Computed values

According to GGA-PBE, rock-salt VC in Fm-3m has an average volume per atom of 9.0 Å^3/atom. As measured, it has a volume of 9.14 Å³/atom (diffraction). At the GGA-PBE level, HgMn3Te4 in P-3m1 (spins alternating (10-10) planes) shows an average volume per atom of 25.9 Å^3/atom. According to PET-OMat-S (machine-learned potential), In3PBi2 in P3m1 has a minimum optical phonon frequency ω_min at the Γ point (imaginary modes negative) of 17.94 cm⁻¹. According to GGA-PBEsol, Mo2Rh3 in P-3m1 (at 10 GPa) has a lattice constant a of 2.684 Å, a c lattice constant of 22.22 Å, a crystal density of 11.99 g/cm^3, an average nearest-neighbor distance of 2.641 Å, a shortest Mo–neighbor distance in the first coordination shell of 2.624 Å and a first-shell Mo bond distance (max.) of 2.869 Å. According to r²SCAN, MgFeO2 in C2/m (remark: not the ground state) has an average distance from the Fe site to its 6 nearest neighbors of 2.161 Å. According to LAK, FeCoPdCu in Pmmm (+3% biaxial strain in the (001) plane) has a near-Fermi-level density of states (DOS, window half-width ≈ 0.2 eV) of 0.504 states/eV per atom, an avg. Fermi velocity vF of 4.193 10⁵ m/s, a DOS spin polarization near EF of -61.45 % and a largest single-site spin moment (m_max) of 3.284 Bohr magnetons. At the r²SCAN level, Hf2TaNb2C5 in C2/m shows a near-Fermi-level density of states (DOS, window half-width ≈ 0.2 eV) of 0.306 states/eV per atom. According to revPBE, WTiO4 in Cmmm (remark: without LO-TO splitting) has a highest phonon wavenumber at q = 0 (without LO–TO splitting) of 639 cm⁻¹. At the GGA-PBE level, PtSi in P63mc (remark: doubtful: it includes the strain energy of another functional's geometry) shows a ΔE relative to Pnma of 284.1 meV/atom. At the GGA-PBE level, NbHfO4 in Cmmm shows an average volume per atom of 12.5 Å^3/atom. At the GGA-PBEsol level, h-ScN in P63/mmc (started as wurtzite) shows an average volume per atom of 13.2 Å^3/atom. Measurements on ScN (Fm-3m) find a volume of 11.46 Å³/atom (diffraction). At the PBE+D3(BJ) level, GeSnSe4 in P-3m1 shows a minimum optical phonon frequency ω_min at the Γ point (imaginary modes negative) of 31.56 cm⁻¹.